Calculated properties

r²SCAN+rVV10 with HSE06 band edges gives the cubic ZnS(110)/rhombohedral Sb2Te2Se(0001) heterointerface a valence offset (film less substrate) of -1.81 eV and a conduction offset (film less substrate) of 1.39 eV.
r²SCAN+rVV10 gives a cubic LuMg(100)/cubic CaS(100) junction a shortest distance across of 2.72 Å and an interface dipole of 0.979 eV.
r²SCAN+rVV10 with HSE06 band edges predicts that the cubic CuCl(110)/cubic Si(100) heterointerface, fit 3 has a valence offset (film less substrate) of -0.591 eV and a conduction offset (film less substrate) of 0.657 eV.
r²SCAN+rVV10 predicts that a hexagonal ZnS(10-10) [4H polytype]/monoclinic AlNbO4(001) junction has a work of separation of 0.554 J/m², a shortest distance across of 2.05 Å and an interface dipole of 0.655 eV.
r²SCAN+rVV10 predicts that an orthorhombic Zr2Se(100)/cubic CaO(100) junction has a shortest distance across of 2.03 Å and an interface dipole of 1.90 eV.
r²SCAN+rVV10 predicts that an orthorhombic YGe(010)/cubic Ca3BiN(110) junction has a shortest distance across of 2.28 Å and an interface dipole of 1.34 eV.
r²SCAN+rVV10 with HSE06 band edges gives Fm-3m Rb2S(110) on I4/mmm Na2HgO2(110) a valence offset (film less substrate) of 0.973 eV and a conduction offset (film less substrate) of 1.14 eV.
r²SCAN predicts that the (115) surface of Er2Ta3Ir15 [P4/mmm] has a surface energy of 2.59 J/m2.
a dielectric-dependent hybrid + spin-orbit coupling predicts that Ca0.5Pb0.5HfO3/CaSnO3, pseudomorphic on TbScO3(001) has a hole barrier from the first layer into the second of 1.81 eV, a calculated first layer's gap of 4.26 eV and a calculated second layer's gap of 5.01 eV.
r²SCAN+rVV10 predicts that a cubic KCl(110)/hexagonal InN(11-20) junction has a work of separation of 0.591 J/m², a shortest distance across of 2.69 Å and an interface dipole of -1.43 eV.
r²SCAN+rVV10 predicts that Fd-3m Ge(110) on Cc Cu2GeSe3(010) has a work of separation of 1.76 J/m², a shortest distance across of 2.31 Å and an interface dipole of -0.259 eV.
r²SCAN+rVV10 predicts that Ti(0001) on MgO(001) has a spacing of 2.18 Å.
r²SCAN+rVV10 predicts that a fcc Au(111)/tetragonal NbP(101) junction, fit 3 has a work of separation of 2.51 J/m², a shortest distance across of 2.40 Å and a contact potential of 0.790 eV.
r²SCAN+rVV10 predicts that a rhombohedral MnTiO3(0001)/paraelectric BaAl2O4(0001) junction has a work of separation of 2.36 J/m², a shortest distance across of 2.12 Å and an interface dipole of -0.138 eV.
r²SCAN+rVV10 predicts that a cubic TaC(100)/α-Ti3AlC2(0001) junction has a work of separation of 3.79 J/m², a shortest distance across of 2.24 Å and a contact potential of -1.16 eV.
r²SCAN predicts that NiSi2 [Fm-3m] has a volume of 13.0 Å³/atom. Experiment gives it a volume of 13.17 Å³/atom (diffraction).
r²SCAN gives trigonal AlMo [P-3m1, #164] an energy of formation of -0.05 eV/atom.
r²SCAN gives amorphous Al2Ti2O7 on 4H-SiC (remark: a learned potential made the glass) an insulator density of 3.14 g/cm³ and an insulator's optical permittivity of 3.65.
HSE06 + spin-orbit coupling gives Hg0.6875Cd0.3125Te/Zn0.375Cd0.625Te, pseudomorphic on CdTe(001) an electron barrier from the first layer into the second of 0.932 eV, a hole barrier from the first layer into the second of 0.265 eV, a calculated first layer's gap of 0.105 eV and a calculated second layer's gap of 1.30 eV.
r²SCAN+rVV10 with HSE06 band edges predicts that Fm-3m NaBr(110) on I-42m Cu2HgSiTe4(110), fit 3 has a valence offset (film less substrate) of -2.47 eV and a conduction offset (film less substrate) of 2.18 eV.
r²SCAN+rVV10 predicts that a bcc W(110)/monoclinic As2S3(010) junction has a shortest distance across of 2.37 Å and an interface dipole of -0.220 eV.
r²SCAN+rVV10 with HSE06 band edges gives the monoclinic ZnWO4(010)/ε-ZnO2H2(001) heterointerface a valence offset (film less substrate) of -0.170 eV and a conduction offset (film less substrate) of -0.745 eV.
r²SCAN+rVV10 gives Fm-3m LiBr(100) on P-4m2 Ga2AsP(001) [zincblende (100)] a work of separation of 0.562 J/m², a shortest distance across of 2.63 Å and an interface dipole of -0.520 eV.
r²SCAN+rVV10 with HSE06 band edges gives P-3m1 Pr2O2S(0001) on P-3m1 Pr2O3(0001) (remark: 4f levels left out) a valence offset (film less substrate) of 0.944 eV and a conduction offset (film less substrate) of -0.376 eV.
r²SCAN+rVV10 gives a hexagonal Ru(10-10)/tetragonal PbClF(001) junction a shortest distance across of 2.40 Å and an interface dipole of 0.292 eV.
r²SCAN+rVV10 with HSE06 band edges gives the cubic Si(100)/tetragonal BiOCl(001) heterointerface a valence offset (film less substrate) of 3.36 eV and a conduction offset (film less substrate) of 1.11 eV.
r²SCAN+rVV10 gives a cubic NaCl(100)/orthorhombic KNbO3(100) junction a work of separation of 0.301 J/m², a shortest distance across of 2.44 Å and an interface dipole of 1.28 eV.
r²SCAN+rVV10 predicts that a cubic GaAs(110)/cubic MgTe2(110) junction has a work of separation of 0.688 J/m², a shortest distance across of 2.58 Å and an interface dipole of 0.530 eV.
r²SCAN+rVV10 predicts that a cubic C(111)/TiO2(110) [P42/mnm] junction has a shortest distance across of 1.39 Å.
r²SCAN+rVV10 gives an orthorhombic SrRuO3(100)/cubic ZnS(110) junction, fit 2 a shortest distance across of 2.04 Å and an interface dipole of -0.228 eV.
r²SCAN gives rhombohedral O3Y2 [R-3c, #167] a bulk modulus of 148 GPa. Measurements on O3Y2 (Ia-3) find a bulk modulus of 143 GPa.
r²SCAN+rVV10 with HSE06 band edges gives cubic ZrRu(110) on cubic CaO(100) (remark: this method failed a lab check: a barrier's change between two metals on one substrate) an electron barrier of 1.45 eV and a hole barrier of 3.87 eV.